Simulation summary

Calculations on rhombohedral LaCuO3 ((10-10) in-plane biaxial strain of -0.5%) with PBEsol yield a lowest zone-center optical phonon frequency (negative if imaginary) of 56.73 cm^-1. Calculations on Na2HgSiS3Se in Cm, No. 8 (at the lattice parameters of Ag2HgSiS3Se) with HSE06 (remark: doubtful: a control may not isolate what it is meant to, or may not be quite as described; without LO-TO splitting) yield a top zone-centre optical mode of 548 cm^-1. Calculations on Na in Im-3m (-2.25% biaxial strain in the (111) plane) with HISS (remark: doubtful: differences from other cells or methods may come from unequal k-meshes, smearings or other settings) yield an average in-plane normal stress (+ tensile, − compressive) of -0.445 GPa. Calculations on Hf2ZnCd in P4/mmm, No. 123 with optB88-vdW yield a V/N of 19.3 Å³/atom. With HSE06, we obtain for PbLu2O4 in Cmcm, No. 63 a calculated band-gap energy of 3.56 eV. Calculations on NiCuAl2 in R3m, No. 160 with revTPSS (remark: doubtful) yield an avg. Fermi velocity vF of 5.974 10⁵ m/s. Calculations on BaCaAs12 in Pm with PBEsol yield a lowest zone-center optical phonon frequency (negative if imaginary) of 29.62 cm^-1. Calculations on PbTe in P63/mmc (-2.4% biaxial strain in the (11-20) plane) with r²SCAN (remark: doubtful: the gap is so narrow that the bands may be crossed or inverted) yield a calculated band-gap energy of 0.07 eV. Experimentally, unstrained PbTe (Fm-3m) has a band gap of 0.29 eV (bulk). Calculations on Mg2SiGeAs4 in I-4, No. 82 with PET-OMAD-S (machine-learned potential) yield a bulk modulus B of 57 GPa. Calculations on Ti3N4 in Pnma with LDA (remark: doubtful: it includes the strain energy of another functional's geometry) yield an enthalpy of formation of -1.81 eV atom⁻¹. With PET-MAD-S 1.6 (machine-learned potential), we obtain for Mg4ScAg in P4/mmm, No. 123 a VRH shear modulus G of 24.14 GPa, a Hill Young's modulus EH of 62.09 GPa, a C11 of 74.21 GPa, a C12 of 32.23 GPa, a C13 of 44.42 GPa and a C33 of 49.76 GPa. Calculations on Ta3WCo2 in Fmm2 (+1.5% biaxial strain in the (001) plane, other dimensions held) with r²SCAN+rVV10 yield a D(E) averaged from about 0.2 eV below to about 0.2 eV above EF of 0.821 states/eV per atom, an E(ε) − E(0) of 11.33 meV atom⁻¹ and an average in-plane normal stress (+ tensile, − compressive) of 7.922 GPa. With AM05, we obtain for Zr4GaO2S in P-6m2, No. 187 a V/N of 14.9 Å³/atom. With r²SCAN, we obtain for Cu7In in Fm-3m, No. 225 an enthalpy of formation of 0.04 eV atom⁻¹. Calculations on Sr2Ag2NiO2Se2 in I4/mmm, No. 139 with PBEsol yield a bulk modulus B of 75 GPa. With MACE-MPA-0+D3(BJ) (machine-learned potential), we obtain for Al4SeS3 in Cm, No. 8 (at the lattice parameters of Ga4SeS3) a lowest zone-center optical phonon frequency (negative if imaginary) of 71.40 cm^-1. With G0W0+BSE, we obtain for Mg3ZnO4 in Pm-3m (-1.5% uniaxial strain along [111]) a refractive index n at 589 nm with electron-hole interaction of 1.811. With HSEsol, we obtain for Zr2CuGe in P4/mmm, No. 123 (at the lattice parameters of Ti2CuGe) (remark: without LO-TO splitting) a top zone-centre optical mode of 336 cm^-1. Calculations on MgPd2Cu in Fm-3m, No. 225 with HSE03 yield a calculated band-gap energy of 0.00 eV. With PBEsol+D3(BJ), we obtain for In2Ga2S3Se in P3m1, No. 156 (remark: without LO-TO splitting) a top zone-centre optical mode of 336 cm^-1. Calculations on Ni3S in Cmcm, No. 63 with r²SCAN yield a V/N of 11.6 Å³/atom. Calculations on Mg5Se3Te2 in R3m, No. 160 with r²SCAN yield an enthalpy of formation of -1.28 eV atom⁻¹. With DD-r²SCANH, we obtain for NaYS2 in R-3m, No. 166 a calculated band-gap energy of 3.87 eV. Experimentally, NaYS2 (R-3m) has a band gap of 4.01 eV (doped, band edge in photoluminescence excitation). Calculations on Mg2Zn3S4Se in R3m, No. 160 (at the lattice parameters of Mg2Cd3S4Se) with PET-OMAD-S (machine-learned potential) yield a lowest zone-center optical phonon frequency (negative if imaginary) of 38.36 cm^-1.